First-principles data

PBEsol gives GaH$_3$ (R-3c) (under an applied pressure of 10 GPa) a volume of 7.0 Å³/atom.
PBEsol+SOC predicts that L21 ZrCo$_2$Ga (-2% biaxial strain parallel to (001)) has a magnetic moment of 0.22 μB/atom.
r²SCAN gives SrCaMg2Ag4 (Pmm2) (-1.2% biaxial strain in the (010) plane) a longest distance from Ca to its first shell of neighbours of 3.861 Å and a strain normal to the (010) plane of 1.235 %.
evGW0@r²SCAN gives CrVO4-type GaPO$_4$ a calculated band gap of 6.53 eV. Experiment gives GaPO4 (P3121) a band gap of 7.1 eV.
r²SCAN gives ZnCu$_2$Al$_2$S$_6$ (P1) a formation energy of -0.81 eV/atom.
PBEsol gives RuAg$_2$CuO$_4$ (P2/m) (at the lattice parameters of FeAg$_2$CuO$_4$) a density of states within about 0.2 eV of the Fermi level of 0.475 states/eV per atom, a spin polarisation near the Fermi level of 1.49 % and a largest spin moment on one atom of 1.052 μB.
HSE06+D3 gives C$_{14}$H$_8$Se$_2$ (Pbca) (under an applied pressure of 2 GPa) a lattice constant a of 6.330 Å, a lattice constant b of 8.647 Å, a lattice constant c of 18.08 Å, a density of 2.243 g/cm³, a mean distance to the nearest neighbour of 1.225 Å and a shortest distance from Se to its first shell of neighbours of 1.866 Å. When C14H8Se2 (Pbca) is measured, a = 6.542, b = 9.1, c = 19.268 Å (293 K, diffraction, on the paper's own axes).
PBEsol gives Ag$_4$SiCSe$_6$ (Pm) a calculated band gap of 0.00 eV.
r²SCAN gives CdPb2SnTe3S (Pm) a formation energy of -0.44 eV/atom.
MEAM (force field) gives MnFe3 (Pmma) a transverse speed of sound in a polycrystal of 3.164 km/s and an elastic Debye temperature of 461.0 K.
MACE-MPA-0+D3(BJ) (machine-learned potential) predicts that Hg3Zn2S5 (R3m) (-1% biaxial strain in the (11-20) plane) has a volume of 23.1 Å³/atom.
r²SCAN predicts that NbRhNi$_2$ (P4/mmm) has an elastic constant C13 of 174.7 GPa, an elastic constant C33 of 348.4 GPa, an elastic constant C44 of 142.9 GPa, a Poisson's ratio (Hill average) of 0.292, a longitudinal speed of sound in a polycrystal of 6.286 km/s and a transverse speed of sound in a polycrystal of 3.408 km/s.
r²SCAN+SOC predicts that Sc$_4$SbTe$_4$ (C2/m) (ε_[001] = -2%, uniaxial) has a density of states within about 0.2 eV of the Fermi level of 0.322 states/eV per atom.
HSE06 predicts that AuAl$_3$In$_2$Se$_8$ (P-4) has a density of 5.113 g/cm³, a mean distance to the nearest neighbour of 2.427 Å, a lattice constant a of 5.656 Å, a lattice constant c of 11.57 Å and a mean distance from the Au site to its 4 nearest neighbours of 2.621 Å.
r²SCAN predicts that Cd$_2$Mg$_4$S$_5$Se (P3m1) has a calculated band gap of 1.79 eV.
HSE06+D3(BJ) gives C$_4$H$_6$Se$_4$ (P2$_1$/c) (remark: doubtful: the cell's symmetry or starting geometry may have kept it from a lower structure) a density of states within about 0.4 eV of the Fermi level of 0.079 states/eV per atom.